First-principles data

Task: estimate the DFT (PBEsol) result for LiF (remark: doubtful).
Answer: hole effective mass (harmonic mean over directions) 2.290 m_e

Task: estimate the GLLB-SC result for Ba2ZrTiO6 (P4/mmm) (-2% uniaxial strain along [001]) (remark: doubtful).
Answer: hole effective mass (harmonic mean over directions) 1.630 m_e

Q: What does GFN1-xTB (tight binding) give for RuCo$_{2}$NiSi$_{8}$ (No. 123) (remark: doubtful: it relaxed to a cell whose proportions differ from the given one's by over 8%)?
A: The c$_{44}$ is 47.81 GPa, the Poisson's ratio from the Hill-averaged bulk and shear moduli is 0.395, the polycrystalline P-wave velocity is 6.048 km s⁻¹, the v$_{t}$ (polycrystal) is 2.522 km s⁻¹ and the Debye temperature Θ$_{D}$ from the average sound velocity is 346.3 K.

Task: estimate the rev-vdW-DF2 result for Si$_{3}$C$_{2}$Ge (No. 44).
Answer: mean atomic volume 13 Å³ per atom

Q: What does DFT (PBE) give for La2NiZnS6 (R-3) (+1% biaxial strain in the (0001) plane)?
A: The density of states at the Fermi energy is 0.466 states/eV per atom, the strain-induced change in total energy is 1.455 meV/atom and the average in-plane normal stress (+ tensile, − compressive) is 1.186 GPa.

In experiments on SiC (R3m), the volume is 10.35 Å³/atom (diffraction).
Q: What does optB88-vdW give for SiC (No. 156)?
A: The mean atomic volume is 11 Å³ per atom.

Experiment gives unstrained Ag (Fm-3m) a density of 10.5 g/cm³ (pure).
Q: What does DFT (PBEsol) give for Ag (-3% uniaxial deformation along [110])?
A: The mass density is 10.88 g/cm³, the ⟨d$_{NN}$⟩ is 2.779 Å, the minimum first-shell coordination distance d$_{min}$ of Ag is 2.779 Å, the longest Ag–neighbour distance in the first coordination sphere is 2.878 Å and the average lateral strain is 1.078 %.

Task: estimate the GFN1-xTB (tight binding) result for Ga$_{7}$AlAs$_{8}$ (No. 156).
Answer: mean atomic volume 24 Å³ per atom

Task: estimate the DFT (PBEsol) result for V2W3 (C2/m) (+2.4% uniaxial strain along [001]) (remark: doubtful).
Answer: strain-induced change in total energy 5.533 meV/atom

Task: estimate the DFT (PBEsol) result for Ge$_{2}$STe (No. 8).
Answer: calculated direct band gap 0.387 eV

Task: estimate the PBEsol+D3(BJ) result for MgZnO$_{2}$ (No. 156).
Answer: mean atomic volume 12 Å³ per atom

Q: What does r2SCAN meta-GGA give for a sheet of HfTaS2Te2 (+0.5% biaxial strain in its plane)?
A: The ⟨d$_{NN}$⟩ is 2.602 Å, the distance between the outermost atomic planes is 3.767 Å, the minimum first-shell coordination distance d$_{min}$ of Te is 2.820 Å and the longest Te–neighbour distance in the first coordination sphere is 2.870 Å.

Task: estimate the MACE-MPA-0 (machine-learned potential) result for zinc-blende SnGe (at a pressure of 2 GPa).
Answer: mean atomic volume 28 Å³ per atom

Q: What does HSE06@PBE give for InAlO$_{3}$ (No. 155) (+0.75% uniaxial deformation along [0001])?
A: The calculated direct band gap is 4.497 eV.

Q: What does r2SCAN meta-GGA give for Ag$_{4}$S$_{3}$ (No. 166) (remark: doubtful: it includes the strain energy of another functional's geometry)?
A: The formation energy is 0.0 eV/atom.

Task: estimate the PET-OMAD-S (machine-learned potential) result for MgZn$_{3}$O$_{4}$ (No. 8) (biaxial ε$_{∥}$ = -3%, (100) plane).
Answer: strain-induced change in total energy 14.31 meV/atom and average in-plane normal stress (+ tensile, − compressive) -6.493 GPa